{"compound": "orthorhombic GeS", "system": "two-dimensional crystal, 4 layers", "method": "rev-vdW-DF2", "ionization potential [eV]": 5.10, "measured": "GeS (orthorhombic (GeS-type, Pnma)): ionisation energy = 5.7 eV (photoemission)"}
{"compound": "CuTaS₃(001) surface", "space_group": "Pnma, No. 62", "system": "11.7 Å film", "method": "GGA-PBEsol", "ionization potential [eV]": 5.52}
{"compound": "rock-salt BaO(001) surface", "system": "11.2 Å film", "method": "HSE06@PBE", "ionization potential [eV]": 4.22, "measured": "BaO (Fm-3m): ionisation energy = 5 eV (photoemission threshold)"}
{"compound": "Bi2Se3", "system": "sheet", "method": "WC", "ionization potential [eV]": 6.06}
{"compound": "GaAl₂PAs₂(112̄0) surface", "space_group": "P3m1, No. 156", "system": "7.9 Å film", "method": "GGA-PBE", "ionization potential [eV]": 5.34}
{"compound": "LiBGeO₄(100) surface", "space_group": "I4̄, No. 82", "system": "4.6 Å film", "method": "DFT-LDA", "ionization potential [eV]": 7.25}
{"compound": "Si(111) surface", "system": "15.7 Å film, hydrogen-capped", "method": "DFT-LDA", "ionization potential [eV]": 4.83}
{"compound": "CdMnS₂(100) surface", "space_group": "Pmn2₁, No. 31", "system": "6.1 Å film", "method": "GGA-PBE", "ionization potential [eV]": 4.88}
{"compound": "ScInO₃(100) surface", "space_group": "C2/m, No. 12", "system": "17.3 Å film", "method": "GGA-PBEsol", "ionization potential [eV]": 6.72}
{"compound": "SnGeSi₄(010) surface", "space_group": "Cm, No. 8", "system": "4.0 Å film, hydrogen-capped", "method": "GGA-PBEsol", "ionization potential [eV]": 4.99}
{"compound": "RbSbF₆(112̄0) surface", "space_group": "R3̄, No. 148", "system": "3.9 Å film", "method": "r2SCAN meta-GGA", "ionization potential [eV]": 9.99}
{"compound": "ordered ZnS₀.₅Se₀.₅(010) surface", "space_group": "Cm, No. 8", "system": "3.9 Å film", "method": "DFT-LDA", "ionization potential [eV]": 6.27}
{"compound": "CaMgC₄(010) surface", "space_group": "Cm, No. 8", "system": "7.4 Å film", "method": "GGA-PBE", "ionization potential [eV]": 5.95}
{"compound": "ordered Hf₀.₅Ti₀.₅S₃", "space_group": "Pm, No. 6", "system": "two-dimensional crystal, 2 layers", "method": "DFT-LDA", "remark": "doubtful", "ionization potential [eV]": 5.98}
{"compound": "BiSbTe₃", "space_group": "R3m, No. 160", "system": "two-dimensional crystal, 1 layer", "method": "PBE+D3(BJ)", "ionization potential [eV]": 5.05}
{"compound": "ordered Ge₀.₂₅Si₀.₇₅(112̄0) surface", "space_group": "P3m1, No. 156", "system": "11.7 Å film, hydrogen-capped", "method": "GGA-PBE", "ionization potential [eV]": 4.57}
{"compound": "ordered Sb₂Se₁.₅Te₁.₅", "space_group": "Pm, No. 6", "system": "two-dimensional crystal, 2 layers", "method": "r2SCAN meta-GGA", "remark": "doubtful", "ionization potential [eV]": 5.31}
{"compound": "YLuO₃(112̄0) surface", "space_group": "P3m1, No. 156", "system": "3.6 Å film", "method": "GGA-PBEsol", "ionization potential [eV]": 4.71}
{"compound": "ordered ZnS₀.₆Se₀.₄(100) surface", "space_group": "C2, No. 5", "system": "17.3 Å film", "method": "r2SCAN+D3(BJ)", "ionization potential [eV]": 5.95}
{"compound": "MgAgAs-type HfNiSn(110) surface", "system": "4.3 Å film", "method": "GGA-PBE", "ionization potential [eV]": 4.09}
{"compound": "TiSnS₄(110) surface", "space_group": "Imma, No. 74", "system": "7.6 Å film", "method": "DFT-LDA", "ionization potential [eV]": 6.30}
{"compound": "BaHCl(100) surface", "space_group": "P4/nmm, No. 129", "system": "4.4 Å film", "method": "PBE+D3", "ionization potential [eV]": 5.65}
{"compound": "Cd2ZnS2Se", "space_group": "Imm2", "system": "(010) surface, 18.2 Å film", "method": "PBE+D3", "ionization potential [eV]": 5.69}
{"compound": "zinc-blende AlAs", "space_group": "F-43m", "system": "(110) surface, 18.1 Å film", "method": "r2SCAN+D3(BJ)", "ionization potential [eV]": 5.61, "measured": "AlAs (F-43m): ionisation energy = 6 eV"}